Simulation summary

- MgCdS2 (space group R3m, #160): hybrid DFT (HSE06) lowest optical phonon at the zone centre (negative if imaginary) 39.02 cm⁻¹
- Ag2Na4Br5Cl (space group Cmmm, #65): DFT (PBEsol) longitudinal speed of sound in a polycrystal 3.215 km/s, transverse speed of sound in a polycrystal 1.675 km/s, elastic Debye temperature 192.9 K
- Ru4Sr2Ge2AsP (space group Amm2, #38): hybrid DFT (HSE06) lowest optical phonon at the zone centre (negative if imaginary) 112.3 cm⁻¹
- TaTiC2 (space group P4mm, #99): DFT (r2SCAN) density of states within about 0.4 eV of the Fermi level 0.275 states/eV per atom
- PbSnTe2 (space group R3m): hybrid DFT (HSE06) lowest optical phonon at the zone centre (negative if imaginary) 41.74 cm⁻¹
- Hg2CdMgSe4 (space group I-42m, #121), uniaxial strain ∥ [100]: -1.6%: hybrid DFT (HSE06) volume 28.5 Å³ per atom
- Hf2PdAl3 (space group R-3m): HSE12s volume 17.0 Å³ per atom
- Zn2Cd2S3Te (space group R3m, #160), -1% isotropic strain within the (0001) plane: DFT (PBEsol) volume 23.6 Å³ per atom
- NiNb2O6 (space group C2/m): MVS (remark: doubtful) mean electron mass 6.10 electron masses
- ZrIr2In (space group I4/mmm): PET-OMAD-S (machine-learned potential) bulk modulus 202 GPa
- SnLa2BaO6 (space group R3, #146): MACE-MPA-0 (machine-learned potential) (remark: without LO-TO splitting) top optical phonon 535 cm⁻¹
- PdP2O6 (space group Pmna, #53), uniaxial strain ∥ [100]: +1.5%: DFT (PBEsol) volume 13.7 Å³ per atom [lab value: unstrained PdP2O6 (Pmna): volume = 13.41 Å³/atom (diffraction)]